First-principles data

Q: What does DFT (LDA) give for the cadmium tin selenide CdSn<sub>3</sub>Se<sub>4</sub> (P4mm)?
A: The volume is 25 Å³/atom.

Task: estimate the HSE06@PBE result for a sheet of PbSO4.
Answer: theoretical smallest direct gap 5.341 eV

Q: What does DFT-PBEsol give for CdHfSi<sub>2</sub>O<sub>7</sub> (C2)?
A: The shortest distance from Cd to its first shell of neighbours is 2.204 Å and the longest distance from Cd to its first shell of neighbours is 2.261 Å.

Q: What does AM05 give for PbSi<sub>3</sub>C<sub>2</sub>Ge<sub>2</sub> (Cmm2)?
A: The theoretical band gap is 0.0 eV.

As measured, Cu (Fm-3m) has a volume of 11.81 Å³/atom (diffraction).
Task: estimate the DFT-PBEsol result for Cu (Fm-3m).
Answer: volume 11 Å³/atom

Experiment gives unstrained ZnGeN2 (Pna21) a highest zone-centre phonon of 785.9 cm⁻¹ (single crystal, polarized micro-Raman).
Q: What does DFT-PBEsol give for ZnGeN<sub>2</sub> (P3m1) (with the lattice vectors of ZnSiN<sub>2</sub>) (remark: without LO-TO splitting)?
A: The highest zone-center phonon frequency is 855 cm-1.

Task: estimate the DFT (LDA) result for ZnSiN<sub>2</sub> (P2<sub>1</sub>/c) (biaxially strained by -1.5% in the (001) plane) (remark: doubtful).
Answer: hole mass (harmonic mean over directions) 1.658 m_e

Experimentally, CoFe (Pm-3m) has a volume of 11.66 Å³/atom (diffraction).
Q: What does PET-OMat-S (machine-learned potential) give for intermetallic CoFe (P4/nmm)?
A: The volume is 11 Å³/atom.